revPBE predicts that Ti (Fm-3m) has a bulk modulus B0 of 105 GPa. In experiments on Ti (P63/mmc), the bulk modulus is 106.4 GPa (polycrystal, 293 K, resonant ultrasound spectroscopy).
PBE predicts that In2Te3 (Imm2) ([001] axis strained uniaxially by +1%) has an atomic volume of 38.5 A^3/atom. Experimentally, unstrained In2Te3 (F-43m) has a volume of 35.18 Å³/atom (diffraction).
LDA predicts that Pb2Sn2CGe3 (R3m) has an atomic volume of 25.1 A^3/atom.
revPBE+D3(BJ) gives B2 MgAu ([001] axis strained uniaxially by +3.6%) (remark: doubtful) a ΔE vs. the undeformed cell of 2.181 meV atom⁻¹.